{"formula": "tetragonal Ca2MgPt7P3", "sg": "I-4m2, #119", "xc": "r2SCAN meta-GGA", "atomic volume [Å^3/atom]": 17}
{"formula": "InTaS2", "sg": "P-6m2", "xc": "r2SCAN+rVV10", "atomic volume [Å^3/atom]": 21}
{"formula": "hexagonal CrNiP2", "sg": "P63/mmc, #194", "xc": "r2SCAN meta-GGA", "atomic volume [Å^3/atom]": 13}
{"formula": "cubic Ba3Sc2Te2O12", "sg": "Pn-3m, #224", "xc": "r2SCAN meta-GGA", "atomic volume [Å^3/atom]": 14}
{"formula": "triclinic Mg2HgI6", "sg": "P-1, #2", "xc": "HSE06 hybrid DFT", "atomic volume [Å^3/atom]": 51}
{"formula": "rhombohedral Zn8In3Ga5O20", "sg": "R3m, #160", "xc": "r2SCAN meta-GGA", "atomic volume [Å^3/atom]": 11}
{"formula": "rhombohedral Ca3Sn2Te4", "sg": "R-3m, #166", "xc": "r2SCAN meta-GGA", "atomic volume [Å^3/atom]": 35}
{"formula": "trigonal SrMn2F6", "sg": "P-31m, #162", "xc": "HSE06 hybrid DFT", "atomic volume [Å^3/atom]": 15}
{"formula": "trigonal NbIr3Zn2", "sg": "P-3m1, #164", "xc": "r2SCAN meta-GGA", "atomic volume [Å^3/atom]": 15}
{"formula": "hexagonal BiTaSe2", "sg": "P-6m2, #187", "xc": "r2SCAN+rVV10", "atomic volume [Å^3/atom]": 24}
{"formula": "RaTiO3", "sg": "P4mm", "xc": "r2SCAN+rVV10", "atomic volume [Å^3/atom]": 14}
{"formula": "orthorhombic K2Pt8P", "sg": "Amm2, #38", "xc": "r2SCAN meta-GGA", "atomic volume [Å^3/atom]": 18}
{"formula": "monoclinic KNi2Al2SbSi2O12", "sg": "C2, #5", "xc": "r2SCAN+U", "atomic volume [Å^3/atom]": 12}
{"formula": "tetragonal MgAl4SiAs6", "sg": "I-42d, #122", "xc": "r2SCAN meta-GGA", "atomic volume [Å^3/atom]": 23}
{"formula": "cubic Ta4C3N", "sg": "Pm-3m, #221", "xc": "HSEsol", "atomic volume [Å^3/atom]": 11}
{"formula": "Co7GeSi17", "sg": "P21/m", "xc": "r2SCAN meta-GGA", "atomic volume [Å^3/atom]": 14}
{"formula": "rhombohedral LiV6O7", "sg": "R-3, #148", "xc": "HSE06 hybrid DFT", "atomic volume [Å^3/atom]": 10}
{"formula": "tetragonal V2WO6", "sg": "P42/mnm, #136", "xc": "r2SCAN+U", "atomic volume [Å^3/atom]": 11, "measured": "volume = 10.55 Å³/atom (diffraction)"}
{"formula": "orthorhombic VS", "sg": "Pmmn, #59", "xc": "r2SCAN+rVV10", "atomic volume [Å^3/atom]": 16, "measured": "VS (P63/mmc): volume = 14.21 Å³/atom (diffraction)"}
{"formula": "monoclinic Lu2BiInS6", "sg": "C2/m, #12", "xc": "r2SCAN+rVV10", "atomic volume [Å^3/atom]": 25}
{"formula": "Sc2Te3", "sg": "R-3", "xc": "r2SCAN meta-GGA", "atomic volume [Å^3/atom]": 31, "measured": "Sc2Te3 (Fddd): volume = 29.41 Å³/atom (298 K, diffraction)"}
{"formula": "trigonal OsGe20Te2", "sg": "P-3m1, #164", "xc": "r2SCAN+rVV10", "atomic volume [Å^3/atom]": 23}
{"formula": "cubic CaO2", "sg": "Pa-3, #205", "xc": "r2SCAN meta-GGA", "atomic volume [Å^3/atom]": 13}
{"formula": "B2 TiRu", "sg": "Pm-3m, #221", "xc": "r2SCAN meta-GGA", "atomic volume [Å^3/atom]": 14, "measured": "volume = 14.47 Å³/atom (diffraction)"}